Simulation summary

Task: estimate the GGA-PBEsol result for the (010) face of orthorhombic hafnium oxide [P2$_1$2$_1$2, orthorhombic] (5.1 Å thin film).
Answer: ionization energy 4.88 eV

Q: What does DFT-LDA give for a (110) film of barium telluride (roughly 10 angstroms thick)?
A: The ionization energy is 4.22 eV.

Task: estimate the PBE+rVV10L result for a sheet of Ga2SeS [R3m] (4 layers) (remark: doubtful).
Answer: ionization energy 5.83 eV

Task: estimate the MS2 result for a sheet of 1T-hafnium disulfide (1-layer slab).
Answer: ionization energy 6.63 eV

Experimentally, GaS (P63/mmc) has an ionisation energy of 6.5 eV (ultraviolet photoemission in ultrahigh vacuum).
Task: estimate the HSE06@PBE result for a sheet of rhombohedral gallium(II) sulfide [R3m, rhombohedral] (4-layer stack).
Answer: ionization energy 6.14 eV

Q: What does GGA-PBE give for the (0001) surface of alpha-quartz GeO2 [P3121] (5.6 Å film)?
A: The ionization energy is 7.98 eV.

Q: What does HSE06@PBE give for a sheet of triclinic Re$_3$S$_4$Cl [P-1, triclinic] (2-layer stack)?
A: The ionization energy is 7.11 eV.

Task: estimate the PBE+D3(BJ) result for the (11-20) surface of akimotoite (MgSiO3) [R-3] (9.4 Å film).
Answer: ionization energy 6.67 eV